Simulation summary

Ag2MgSnSeS3 (space group No. 8) by r2SCAN+rVV10 -> total magnetic moment per atom 0.0 μB/atom
Ti2ZnAl (space group P4/mmm) by PBEsol -> G 61 GPa, Young's modulus E 156 GPa
AlHF2 (space group No. 15) by r2SCAN+rVV10 -> B0 47 GPa
NdRh2P (space group No. 63) by r2SCAN -> B0 158 GPa
UHfNb2C4 (space group P2/m) by r2SCAN -> G 155 GPa, Young's modulus E 389 GPa
rhombohedral C60 polymer (C), Rh substitutional by r2SCAN+rVV10, against HSE06's band edges -> defect donor level below the conduction band edge 0.65 eV, ionization energy of the deepest defect level, measured from the nearer band edge 0.65 eV, defect luminescence band maximum 0.59 eV, classical energy barrier to non-radiative capture at the defect 1.20 eV
Rb4SnCl6 (space group R-3c) by r2SCAN+rVV10 -> formation energy from the elements -2.0 eV atom⁻¹
SrIr2Si2 (space group I4/mmm), (001) surface by r2SCAN (remark: on (001), C next to Si and Sr, H to Si) -> E_ads(dissociated CH4, adjacent fragments, r2SCAN) -0.25 eV
Zn4TeSe3 (space group No. 121) by r2SCAN+rVV10 -> average surface energy γ_avg of the Wulff particle 0.51 J/m2, Wulff area ratio A_{hkl}/A_total for the dominant form 68 %, equilibrium crystal shape (ECS) flatness 1.01, elongation of the equilibrium crystal shape 1, sphericity of the equilibrium crystal shape 0.90, formation energy at a particle size of 5 nm -0.641 eV atom⁻¹
AgCuZnSiTe4 (space group I-4) by r2SCAN -> formation energy from the elements -0.2 eV atom⁻¹
Au2AsP2 (space group No. 12), (111) facet by RPBE -> RPBE E_ads(NH3, molecular) -0.77 eV
MnPt4 (space group I4/m) by r2SCAN -> total magnetic moment per atom 0.0 μB/atom
Zr3SiO (space group Cmcm) by r2SCAN -> γ (most stable face and termination) 1.59 J/m2, work function Φ for the most stable facet and termination 3.08 eV
Ta4Ni2N (space group No. 227) by r2SCAN -> elongation of the equilibrium crystal shape 1, equilibrium crystal shape (ECS) flatness 1, average surface energy γ_avg of the Wulff particle 2.991 J/m2, formation energy at a particle size of 5 nm -0.366 eV atom⁻¹, sphericity of the equilibrium crystal shape 0.98
Li2IrGa (space group No. 216), (110) facet by r2SCAN -> specific surface energy 1.2 J/m2
Sn(SCN)2 (space group P-1) by r2SCAN+rVV10 -> atomic volume 19 Å3/atom; vs measured: volume = 19.85 Å³/atom (diffraction)